First-principles data

Mn<sub>2</sub>MoCl<sub>7</sub> (P1) by r2SCAN+rVV10 => mean atomic volume 23.1 Å3/atom
iron(II) hydride (I4/mmm) by DFT (r2SCAN) => maximum local magnetic moment 3.14 Bohr magnetons, saturation magnetization 0.00 T, energy change from FM to the most stable non-FM ordering -108 meV per magnetic atom
TlAlSe<sub>2</sub> (I-42d) by HSEsol => calculated energy gap 2.44 eV
TlBi3O4Br2 (P4/mmm) by r2SCAN+rVV10 => ρ 8.59 g cm⁻³, cohesive energy 3.71 eV atom⁻¹
NaReN2 (P63/mmc) by DFT (r2SCAN) => E<sub>form</sub> -0.49 eV atom⁻¹
Na<sub>6</sub>O(SO<sub>3</sub>)(SO<sub>4</sub>) (P3m1) by DFT (r2SCAN) => ρ 2.47 g cm⁻³, energy above the lowest-energy combination of other phases 78 meV atom⁻¹, cohesive energy 3.95 eV atom⁻¹
La<sub>3</sub>Au<sub>4</sub> (R-3) by DFT (r2SCAN) => E<sub>form</sub> -0.90 eV atom⁻¹
LiScS<sub>2</sub> (R-3m) by r2SCAN+rVV10 => calculated energy gap 1.82 eV
Si2H5Cl2 (P1) by r2SCAN+D4 => E<sub>form</sub> -0.33 eV atom⁻¹
GdRh3B2 (P6/mmm) by DFT-PBE => maximum local magnetic moment 6.98 Bohr magnetons, saturation magnetization 1.02 T, Fermi-level spin polarization magnitude 5 %, energy change from FM to the most stable non-FM ordering 3 meV per magnetic atom [experimental value: saturation moment per atom 1.283 μB]
La<sub>2</sub>IrAu (P2<sub>1</sub>/m), hydrogen interstitial (H<sub>i</sub>) by DFT (r2SCAN) => E<sub>bind</sub> (single H interstitial) 0.34 eV, ΔV on adding one H atom 4.9 Å³, change in total cell magnetisation on addition of one hydrogen atom 0.00 Bohr magnetons
Mg<sub>2</sub>Al<sub>2</sub>SbN<sub>5</sub> (P2<sub>1</sub>) by r2SCAN+rVV10 => E<sub>form</sub> -1.02 eV atom⁻¹
gadolinium(III) oxide (R-3c) by DFT-PBE => maximum local magnetic moment 6.78 Bohr magnetons, saturation magnetization 0.00 T, energy change from FM to the most stable non-FM ordering -10 meV per magnetic atom
Cs<sub>3</sub>RbBr<sub>4</sub> (Im-3m) by r2SCAN+rVV10 => calculated energy gap 4.97 eV
KTiTaO5 (P21/m) by DFT (r2SCAN) => incompressibility 81 GPa
BaAu2O4 (I41/a) by hybrid DFT (HSE06) => calculated direct gap E<sub>g</sub>^dir 3.16 eV
AgBiOI2 (P21/m) by hybrid DFT (HSE06) => calculated energy gap 1.39 eV
KLiZrF<sub>6</sub> (P4/nmm) by DFT (r2SCAN) => ρ 3.09 g cm⁻³, cohesive energy 5.15 eV atom⁻¹
Sc2Pt3Zn (P21/m) by DFT (r2SCAN) => mean atomic volume 17.4 Å3/atom
Li<sub>7</sub>Fe<sub>9</sub>O<sub>16</sub> (P1) by r2SCAN+U => mean atomic volume 11.2 Å3/atom
Li<sub>3</sub>Pt<sub>2</sub>Au<sub>7</sub> (P4/mmm) by DFT (r2SCAN) => calculated energy gap 0.00 eV
bismuth orthovanadate (Cmcm) by DFT-PBE => magnetic moment 0.00 μB per atom
Hf<sub>3</sub>N<sub>3</sub>SeCl (R-3m) by hybrid DFT (HSE06) => calculated energy gap 1.81 eV
Ni5O6 (C2/m) by r2SCAN+U => maximum local magnetic moment 1.66 Bohr magnetons